Q: What does r²SCAN give for trirutile lithium hexafluorotitanate (biaxially strained by +1.6% in the (100) plane)?
A: The volume per atom is 10.6 Å³/atom.
In experiments on unstrained Li2TiF6 (P42/mnm), the volume is 10.64 Å³/atom (diffraction).

Task: estimate the rev-vdW-DF2 result for WTiSSe3 (C2/m) (at 2 GPa).
Answer: volume per atom 19.7 Å³/atom

Q: What does r²SCAN give for IrN2 (P21/c) (-1.5% biaxial strain in the (100) plane)?
A: The volume per atom is 9.0 Å³/atom.

Task: estimate the r2SCAN+rVV10 result for C18H10S4 (P-1) (at a pressure of 6 GPa).
Answer: volume per atom 9.4 Å³/atom

Q: What does HSE give for CuCrTe2 (R-3m) (at a pressure of 6 GPa) (remark: doubtful: it relaxed to a cell whose proportions differ from the given one's by over 8%)?
A: The volume per atom is 24.8 Å³/atom.

Task: estimate the BEEF-vdW result for BaSrHgSi (F-43m).
Answer: volume per atom 32.7 Å³/atom

Task: estimate the SevenNet-0 (machine-learned potential) result for ordered CaAu5Al0.5Ga0.5 (P-4m2).
Answer: volume per atom 19.7 Å³/atom

Q: What does r2SCAN+rVV10 give for GeSb6S10 (R-3m)?
A: The volume per atom is 23.7 Å³/atom.

Q: What does r²SCAN give for TaRh5 (Cmmm) (biaxially strained by +1% in the (010) plane)?
A: The volume per atom is 14.4 Å³/atom.

Task: estimate the PET-OMat-S+D3(BJ) (machine-learned potential) result for C4H3N3 (Pc) (at a pressure of 3 GPa).
Answer: volume per atom 9.1 Å³/atom
As measured, C4H3N3 (Pc) at ambient pressure has a volume of 10.74 Å³/atom (158 K, diffraction).

Q: What does r²SCAN give for Lu4CO3 (Cmmm) (biaxially strained by -4.5% in the (001) plane)?
A: The volume per atom is 12.5 Å³/atom.

Q: What does PET-OMAD-S (machine-learned potential) give for Y3ScO6 (R-3) (biaxially strained by +0.75% in the (10-10) plane)?
A: The volume per atom is 14.0 Å³/atom.